DFT results

We ran rev-vdW-DF2 on rock-salt scandium antimonide and found that its V/N is 25 Å3/atom. As measured, ScSb (Fm-3m) has a volume of 25.05 Å³/atom (diffraction). When CaCo4(TeO3)4Br2 (C2/c) is calculated with r²SCAN+U+rVV10, the V/N is 16 Å3/atom. When FeBeB (Cmcm) is calculated with r2SCAN, the V/N is 8 Å3/atom. When chalcopyrite cadmium tin phosphide is calculated with HSE06, the V/N is 25 Å3/atom. When GeAsSe (C2/m) is calculated with r²SCAN+rVV10, the V/N is 25 Å3/atom. In experiments on GeAsSe (Pnna), the volume is 24.94 Å³/atom (diffraction). We ran r2SCAN on SrSi7P10 (P1) and found that its V/N is 20 Å3/atom. We ran r2SCAN on Sb2O3 (Fd-3m) and found that its V/N is 18 Å3/atom. When it is measured, the volume is 17.17 Å³/atom (diffraction). When ordered In₀.₅Al₀.₅Sb (I-42d) is calculated with r²SCAN+rVV10, the V/N is 32 Å3/atom. We ran r2SCAN on Ni₂KS₂ (I4/mmm) and found that its V/N is 18 Å3/atom. In experiments on Ni2KS2 (I4/mmm), the volume is 18.44 Å³/atom (diffraction). When Cs2Pd3 (C2/m) is calculated with r2SCAN, the V/N is 41 Å3/atom. When Ti3NiO (Cmcm) is calculated with r2SCAN, the V/N is 13 Å3/atom. When Sn₂MnSc (Pbam) is calculated with r2SCAN, the V/N is 21 Å3/atom. When Pd5TlAs (P4/mmm) is calculated with PBEsol, the V/N is 16 Å3/atom. When Y3Ga5O12 (Ia-3d) is calculated with r2SCAN, the V/N is 12 Å3/atom. Experimentally, it has a volume of 11.55 Å³/atom (diffraction). We ran r2SCAN on Ti₂ZrN₃ (Immm) and found that its V/N is 10 Å3/atom. When chalcopyrite copper indium telluride is calculated with r²SCAN+rVV10, the V/N is 30 Å3/atom. When it is measured, the volume is 29.33 Å³/atom (diffraction). We ran r2SCAN on TiCa₂O₄ (I4/mmm) and found that its V/N is 12 Å3/atom. When SnCa₂Se₄ (Cmmm) is calculated with r²SCAN+rVV10, the V/N is 28 Å3/atom. We ran r²SCAN+rVV10 on InBaSb (Pnma) and found that its V/N is 36 Å3/atom. We ran HSE06+D3 on pyrophosphoryl fluoride (P₂O₃F₄) (Pcca) and found that its V/N is 14 Å3/atom. We ran rev-vdW-DF2 on Br₃Cl (Amm2) and found that its V/N is 30 Å3/atom. We ran r2SCAN on LiMnO₄·3H₂O (P6₃mc) and found that its V/N is 9 Å3/atom. When HoGaO3 (Pnma) is calculated with r2SCAN, the V/N is 11 Å3/atom. We ran HSE06 on WMnMg₂O₆ (R3) and found that its V/N is 11 Å3/atom. When AlZr₂Sb₃ (P-4m2) is calculated with vdW-DF-cx, the V/N is 22 Å3/atom. We ran r²SCAN+rVV10 on Sn₂Te₃ (R-3m) and found that its V/N is 32 Å3/atom. When Rh₂BaSi₉ (C2/c) is calculated with r2SCAN, the V/N is 17 Å3/atom. When Ag2NiCl4 (Cmmm) is calculated with HSE06, the V/N is 24 Å3/atom. When NiSc₂Si (P2₁/m) is calculated with r2SCAN, the V/N is 17 Å3/atom. When indium disilicate (In₂Si₂O₇) (C2/m) is calculated with r²SCAN+rVV10, the V/N is 12 Å3/atom. In experiments on In2Si2O7 (C2/m), the volume is 11.89 Å³/atom (300 K, diffraction). When SnRh (Pnma) is calculated with r2SCAN, the V/N is 19 Å3/atom. Measurements on SnRh (P213) find a volume of 16.90 Å³/atom (diffraction). When Fe₂CaNaSi₄O₁₂ (P1) is calculated with r²SCAN+U, the V/N is 11 Å3/atom.